Computed values

formula  symmetry  system  functional  cell volume per atom [Å^3/atom]  expt.
Ru2ZrScGe2  P-62m  -  GGA-PBE  16.6  -
PbPdLa  P-62m  -  GGA-PBE  25.5  -
U3BaRb4O12  Fmm2  no spin  r²SCAN+rVV10  19.1  -
Ni5ZnGe2  Pmm2  -  r²SCAN  11.4  -
AgInP2Se6  P-31c  -  r²SCAN  25.8  volume = 24.26 Å³/atom (diffraction)
ZnNi4O5  R3m  -  r²SCAN+U  9.7  -
NiO  Fm-3m  -  r²SCAN+U+rVV10  9.1  volume = 9.11 Å³/atom (diffraction)
Cu4Rb4Br8Cl3  P4/mmm  -  r²SCAN+rVV10  26.6  -
CdS  R3m  -  GGA-PBE  22.7  CdS (F-43m): volume = 24.81 Å³/atom (diffraction)
ZnPt2Ba2  I4/mmm  -  r²SCAN  31.9  -
CdNaRbSe2  P3m1  -  r²SCAN+rVV10  29.3  -
Ir3OsCe2Si4  P-4m2  -  GGA-PBE  17.2  -
PbCl3  R-3  -  GGA-PBE  31.4  -
VO  Pmmn  -  GGA-PBE  9.5  VO (Fm-3m): volume = 8.74 Å³/atom (diffraction)
CrCuF6  P2/c  -  PBE+U  12.1  -
Ga4TlP5  I-4  -  r²SCAN+rVV10  21.3  -
NiCuAgF6  Pc  -  r²SCAN+U  12.4  -
MgBi2Te4  R-3m  -  r²SCAN+rVV10  33.0  -
NdAsO4  I41/amd  -  r²SCAN  14.3  -
Pt3Sr4Si5  P-6m2  -  r²SCAN  23.2  -
Sr2BiFeO6  P21/c  -  r²SCAN+U  13.3  -
CsCuF5  C2/m  -  r²SCAN  18.0  -
Cr2GaNaO8  C2/m  -  r²SCAN  13.1  -
LaBr  P-3m1  -  vdW-DF-cx  37.5  -
Zn11Ru6Gd2  R-3m  -  r²SCAN  15.7  -
Li4AlOsO6  C2  -  r²SCAN  8.6  -
Cr3F7  P2/c  -  r²SCAN+U  13.7  -
NbNa2F7  C2  -  GGA-PBE  18.1  -
Al4NiYSi2  R-3m  -  GGA-PBE  18.3  -
Lu2OSe2  P21/m  -  r²SCAN+rVV10  21.2  -
SnSe2O6  P21/c  -  GGA-PBE  16.1  -
quaternary Heusler CoFeMnSi  -  -  r²SCAN  10.8  -